SnAlTi6 (P-3m1, no. 164), m/n superlattice, m = 2, n = 2
functional: r2SCAN meta-GGA
atomic volume: 17.2 Å^3/atom

Cu2SrBaSi4 (Amm2, no. 38), m/n superlattice, m = 1, n = 1
functional: r²SCAN+D4
atomic volume: 20.0 Å^3/atom

Co2AlSi2 (P-3m1)
functional: SevenNet-l3i5 (machine-learned potential)
atomic volume: 12.4 Å^3/atom

BaMg2AuZn (I4mm)
functional: r2SCAN meta-GGA
atomic volume: 25.5 Å^3/atom

InSmTeSe (R3m, no. 160), m/n superlattice, m = 1, n = 1
functional: GGA-PBEsol
atomic volume: 30.0 Å^3/atom

MgGeSbAs (P-4, no. 81), m/n superlattice, m = 2, n = 2
functional: SG4
atomic volume: 27.0 Å^3/atom

Cd2Zn2S2SeTe (P-4, no. 81), m/n superlattice, m = 2, n = 2
functional: GGA-PBEsol
atomic volume: 24.8 Å^3/atom

Ta2ZrTiGe2 (I4mm, no. 107)
functional: r2SCAN meta-GGA
atomic volume: 17.9 Å^3/atom

TaWRu4In2 (R-3m), 2 + 2 superlattice
functional: PET-OMat-S (machine-learned potential)
atomic volume: 16.0 Å^3/atom

SnNi2La2SiN2 (P4mm, no. 99), m/n superlattice, m = 1, n = 1
functional: SevenNet-0 (machine-learned potential)
atomic volume: 16.9 Å^3/atom

AgCuAuS2 (Pmmn, no. 59), m/n superlattice, m = 2, n = 2
functional: GGA-PBEsol
atomic volume: 17.6 Å^3/atom

1T-vanadium(IV) telluride
functional: rev-vdW-DF2
atomic volume: 24.7 Å^3/atom
lab value: VTe2 (C2/m): volume 24.47 Å³/atom (diffraction)